DFT results

According to DFT-LDA, FeCo2Pt [C2/m] has an electronic DOS in a window of about ±0.4 eV centered on the Fermi energy of 1.190 states/eV per atom, a spin polarization near the Fermi level of -33.09 % and a maximum local spin moment of 2.376 Bohr magnetons.
When SnS2 (2H polytype, hexagonal layered, P-3m1) is measured, the ionisation energy is 6.44 eV (single crystal, (001) face, 300 K, XPS valence band and secondary electron cut-off). At the DFT (PBE) level, the (001) face of tin disulfide (SnS2) [Fd-3m] (thickness t = 10.6 Å) shows an E_vac − E_VBM of 6.01 eV.
According to PET-OMat-S (machine-learned potential), the TiMg(110) surface [Pm-3m] (thickness t = 11.8 Å) has a surface formation energy of 1.21 J/m^2.
At the DFT (PBEsol) level, HfSnSi2O8 [I-4m2] shows a unit-cell edge length a of 6.541 Å and a lattice parameter c of 6.014 Å.
According to DFT (PBE), a neutral O vacancy (5-fold site) in La2CuO4 [Cmce] (28-atom cell) has an electronic DOS in a window of about ±0.4 eV centered on the Fermi energy of 0.110 states/eV per atom.
According to DFT (PBEsol), hafnium titanate (HfTiO4) [I-4m2] (remark: doubtful) has a harmonic average of the effective mass of holes over crystal directions of 2.449 m_0.
Experiment gives ZnSe (F-43m) an electronic permittivity of 5.7 and a refractive index of 2.66 (zincblende, wavelength within 546-633 nm). According to DFT (PBE), cubic zinc selenide (remark: doubtful) has a mean electronic dielectric constant ε∞ of 7.407 and a mean long-wavelength refractive index of 2.722.
According to DFT-LDA, NiSiAs [F-43m] has a min. optical phonon freq. at Γ (imag. as negative) of 190.5 cm-1.
According to r2SCAN meta-GGA, the (0001) surface of HgSn3 [P63/mmc] (5.5 Å film) has a vacuum work function of 4.39 eV.
According to r2SCAN+SOC, the ThWB4(010) surface [Cmmm] (thickness t = 14.4 Å) has a vacuum work function of 3.10 eV.
According to DFT (PBEsol), the HfTiN2(100) surface [P4/nmm] (thickness t = 9.4 Å) has a calculated E_gap of 0.00 eV.
At the DFT (PBEsol) level, ZrTaNb4N6 [Cm] shows an electronic DOS in a window of about ±0.4 eV centered on the Fermi energy of 0.308 states/eV per atom and a ΔH_mix relative to TaNb2N3 (Amm2) and ZrNb2N3 (Amm2) of 7.003 meV per atom.
According to PET-OMat-S (machine-learned potential), an atomically thin sheet of Ta2Te3S (remark: doubtful: the cell and its end members may not have kept one structure) has an enthalpy of mixing from the two-dimensional end members TaS2 and TaTe2 of the same structure type of -7.761 meV per atom.
At the DFT (PBE) level, CuPt-ordered InGaAs2 shows an atomic volume of 27.0 Å3/atom.
According to PBE+D3(BJ), Hf4S7Se [P3m1] has a unit-cell edge length a of 7.237 Å and a lattice parameter c of 5.827 Å.
At the DFT (PBEsol) level, a neutral Ti vacancy in TiN [P63/mmc] (48-atom cell) shows an electronic DOS in a window of about ±0.4 eV centered on the Fermi energy of 0.357 states/eV per atom.
At the DFT (PBE) level, PbSi2N4 [Cc] (remark: doubtful) shows a static dielectric constant of 18.4.
According to DFT (PBEsol), Si3GeSn2 [Imm2] has a formation energy per atom of 0.12 eV atom⁻¹.
At the DFT (PBEsol) level, a neutral Ag vacancy (site 1 of 3) in Ag5CuSn2 [Pmm2] (32-atom cell) shows an average displacement of first-nearest-neighbor atoms away from the defect site of -0.039 Å and a maximum change in position of a host atom of 0.112 Å.
According to DFT (PBE), the (101) face of ditantalum silicide (Ta2Si) [I4/mcm] (thickness t = 5.9 Å) has a vacuum work function of 3.91 eV.
At the DFT (PBEsol) level, MgCd2Zn3O6 [Pmmm] shows a mean Cd–neighbor distance (6 nearest neighbors) of 2.265 Å.
At the EAM (force field) level, the (11-20) surface of FePd [R-3m] (9.5 Å film) shows a surface formation energy of 1.81 J/m^2.
At the DFT (PBE) level, the (001) surface of CuAuSn [I4/mmm] (6.4 Å film) shows a calculated E_gap of 0.00 eV.
According to DFT (PBE), the VTaC2(10-10) surface [R-3m] (thickness t = 4.4 Å) has an electronic DOS in a window of about ±0.2 eV centered on the Fermi energy of 0.591 states/eV per atom.
At the DFT (PBE) level, the (001) surface of Cr3Te4 [C2/m] (12.3 Å film) shows a total magnetic moment per atom of 1.43 Bohr magnetons per atom.
In experiments on undoped AlN (wurtzite, P63mc), the band gap is 5.9 eV (300 K). At the DFT (PBEsol) level, a neutral N vacancy in AlN [Fm-3m] (32-atom cell) shows a calculated width of the largest electronic gap close to EF of 3.167 eV and a calculated ε(lowest unoccupied) − ε(highest occupied) of 0.000 eV.
At the DFT (PBEsol) level, the F_O defect (site 5 of 6) in HfZr3O8 [Pmm2] (1 of 16 replaced) shows a unit-cell edge length a of 3.406 Å, a unit-cell parameter b of 7.693 Å, a lattice parameter c of 5.137 Å, an average nearest-neighbor distance at the 2-coordinate dopant site of 2.213 Å and a volume change per atom of 1.774 %.
At the DFT (PBEsol) level, Bi substituting for Sn in Ag3Sn [P-6m2] (25% Bi) shows an electronic DOS in a window of about ±0.4 eV centered on the Fermi energy of 0.305 states/eV per atom.
At the DFT-LDA level, the La2NiSi3(11-20) surface [P-6m2] (thickness t = 6.0 Å) shows an average nearest-neighbor distance of 2.523 Å, a distance between the top and bottom atomic planes of the slab of 4.186 Å and a minimum distance between any two atoms of 2.196 Å.
At the DFT (PBE) level, the v_N (q = 0) defect (next to 1 Al and 3 B) in AlBN2 [P3m1] (36-atom simulation cell) shows a total magnetization of the cell of 0.921 Bohr magnetons and a maximum local spin moment of 0.259 Bohr magnetons.
At the SevenNet-l3i5 (machine-learned potential) level, the η-AuSn4(001) surface [Ccce] (thickness t = 6.5 Å) shows a surface formation energy of 0.26 J/m^2.
According to MS2, Ti5NiBPb2 [Amm2] has an electronic DOS in a window of about ±0.4 eV centered on the Fermi energy of 0.870 states/eV per atom, a spin polarization near the Fermi level of -9.31 % and a maximum local spin moment of 0.518 Bohr magnetons.